First-principles data

Q: What does r2SCAN give for Au1 Cs3 Te2 [R-3c, rhombohedral]?
A: The computed direct band gap is 2.29 eV.

Task: estimate the HSE06+D3 result for Br2 Ga3 Sb1 Se2 [Imm2, orthorhombic].
Answer: computed direct band gap 1.70 eV, mass density 4.82 g/cm^3 and E<sub>hull</sub> (compound itself excluded from the hull) 40 meV atom⁻¹

Q: What does HSE06 give for Li5 P3 Ti1 [Imm2, orthorhombic]?
A: The computed direct band gap is 2.35 eV.

Q: What does HSE06 give for O6 Sb1 Sc1 Sr2 [P2<sub>1</sub>/c, monoclinic]?
A: The computed direct band gap is 5.72 eV.

Q: What does HSE06 give for SrMg(CO3)2 [R-3]?
A: The computed direct band gap is 7.26 eV.

As measured, O1 Si1 Sr3 (Pnma) has an optical gap of 0.84 eV (from a Tauc plot for a direct gap, at room temperature, by diffuse reflectance, on a pressed powder).
Task: estimate the HSE06 result for O1 Si1 Sr3 [C222<sub>1</sub>, orthorhombic].
Answer: computed direct band gap 0.97 eV, mass density 3.95 g/cm^3 and E<sub>hull</sub> (compound itself excluded from the hull) 27 meV atom⁻¹

Q: What does HSE06 give for K3 Na1 O6 S4 [P-3m1, trigonal]?
A: The computed direct band gap is 5.09 eV, the mass density is 2.12 g/cm^3 and the E<sub>hull</sub> (compound itself excluded from the hull) is 68 meV atom⁻¹.

Q: What does HSE06 give for Co1 Li1 S2 [P-3m1, trigonal]?
A: The computed direct band gap is 2.52 eV.

Experimentally, Ge1 O2 (rutile, P42/mnm) has a band gap of 4.6 eV.
Q: What does HSE06 give for Ge1 O2 [R3, rhombohedral]?
A: The computed direct band gap is 5.90 eV.

Task: estimate the r2SCAN result for Cl1 Li1 Mg3 S3 [P4/mmm, tetragonal].
Answer: computed direct band gap 4.12 eV

Task: estimate the HSE06 result for Ba1 Cs3 F5 [P-6m2, hexagonal].
Answer: computed direct band gap 7.43 eV

Q: What does r2SCAN give for Hf1 O6 Th1 Ti1 [Cm, monoclinic]?
A: The computed direct band gap is 3.78 eV.